Computed values

## Rb4GeP4S12 (C2/c, monoclinic)
RPBE results
volume: 35 Å³ per atom
measured: volume = 27.35 Å³/atom (293 K, diffraction)

## AlH3 (R-3c)
revPBE results
volume: 9 Å³ per atom
measured: AlH3 (Pnnm): volume = 9.52 Å³/atom (293 K, diffraction)

## Ag7AsS6 (P2_13, cubic)
DFT-r2SCAN results
volume: 21 Å³ per atom
measured: volume = 20.52 Å³/atom (diffraction)

## L12 SnPd3 (Pm-3m, cubic)
MACE-MPA-0 (a learned potential that was trained on PBE), at its own relaxed structure and not DFT's results
volume: 17 Å³ per atom
measured: volume = 15.61 Å³/atom (diffraction)

## CuB2O4 (I-42d)
DFT-HSE06 results
volume: 9 Å³ per atom
measured: volume = 8.90 Å³/atom (diffraction)

## rocksalt TaC
PET-OMATPES (a learned potential that was trained on r2SCAN), at its own relaxed structure and not DFT's results
volume: 11 Å³ per atom
measured: volume = 11.04 Å³/atom (diffraction)

## Sn2Rh (I4/mcm, tetragonal)
r2SCAN+rVV10 results
volume: 19 Å³ per atom
measured: volume = 19.25 Å³/atom (diffraction)

## SnZrS3 (Pnma, orthorhombic)
HSEsol results
volume: 24 Å³ per atom
measured: volume = 23.63 Å³/atom (295 K, diffraction)

## face-centered cubic Ir
r2SCAN, at 300 K with vibrations results
volume: 14 Å³ per atom
measured: volume = 14.15 Å³/atom (diffraction)

## HgSO4 (Pmn2_1, orthorhombic)
optB86b-vdW results
volume: 13 Å³ per atom
measured: volume = 12.59 Å³/atom (diffraction)

## ZnErCsTe3 (Cmcm, orthorhombic)
optB86b-vdW results
volume: 35 Å³ per atom
measured: volume = 35.01 Å³/atom (153 K, diffraction)

## In3La (Pm-3m, cubic)
DFT-HSE06 results
volume: 27 Å³ per atom

## TbVO4 (I41/amd)
revPBE results
volume: 14 Å³ per atom
measured: volume = 13.58 Å³/atom (diffraction)

## TaCaO2N (Pmc2_1, orthorhombic)
PBE+D3 results
volume: 12 Å³ per atom

## hexagonal Pd2Ge
revPBE+D3 results
volume: 15 Å³ per atom

## GaMnFe2 (Fm-3m, cubic)
DFT-PBE results
volume: 12 Å³ per atom